Calculated properties

Compound, Symmetry, System, Theory, Remark, Result, observed
ordered Sc₀.₂₅In₀.₅Al₀.₂₅N, P2/m, -, HSE06, -, computed widest gap near the Fermi level 2.076 eV; computed gap between filled and empty levels 2.076 eV, -
ordered Mg₀.₂₅Cd₀.₇₅S, P4̄m2, "Se_S (next to 2 Cd and 2 Mg), substitution level 1/16", DD-RSH-CAM, -, computed widest gap near the Fermi level 2.968 eV; computed gap between filled and empty levels 2.968 eV, -
Fe1 Ge1 Na2 S4, I4̄, -, HSE06, -, computed widest gap near the Fermi level 2.938 eV; computed gap between filled and empty levels 2.938 eV; largest spin moment on one atom 3.500 μB, -
rhombohedral LaAlO₃, -, "In_Al, substitution level 1/8", HSE06, -, computed widest gap near the Fermi level 5.746 eV; computed gap between filled and empty levels 5.746 eV, "undoped LaAlO3 (R-3c): band gap 5.6 eV (single crystal, optical measurement)"
Pb4SnS5, C2/m, "neutral S interstitial, 30-atom cell", HSE06, -, computed widest gap near the Fermi level 0.983 eV; computed gap between filled and empty levels 0.983 eV, "undoped Pb0.8Sn0.2S (alloy, Pnma): band gap 1.22 eV (295 K, diffuse reflectance)"
magnesium mercury telluride MgHg₂Te₃, P3m1, "Bi_Te (site 3 of 6), substitution level 1/18", HSE06, -, computed widest gap near the Fermi level 0.260 eV; computed gap between filled and empty levels 0.000 eV, -
ordered Mg₀.₃₇₅Cd₀.₁₂₅Zn₀.₅S, Cm, "Li_Mg (site 2 of 3), substitution level 1/6", r2SCAN, -, computed widest gap near the Fermi level 2.877 eV; computed gap between filled and empty levels 0.000 eV, -
AgAlTe2, I-42d, "W substituting for Al, 1 in 8", PBEsol, doubtful, computed widest gap near the Fermi level 0.466 eV, undoped AgAlTe2 (I-42d): band gap 2.35 eV
O1 Si1 Y1, R3̄m, -, WC, -, computed widest gap near the Fermi level 0.554 eV; computed gap between filled and empty levels 0.554 eV, -
ordered In₀.₂₅Ga₀.₅Al₀.₂₅P, Pmm2, "v_Al⁰, 32-atom supercell", PBEsol, -, computed widest gap near the Fermi level 1.172 eV; computed gap between filled and empty levels 0.000 eV, -
Ga8As7Sb, Pm, -, r2SCAN, -, computed widest gap near the Fermi level 0.529 eV; computed gap between filled and empty levels 0.529 eV, -
ordered Ge₀.₁₂₅Si₀.₈₇₅, R3m, -, DSH, -, computed widest gap near the Fermi level 1.097 eV; computed gap between filled and empty levels 1.097 eV, -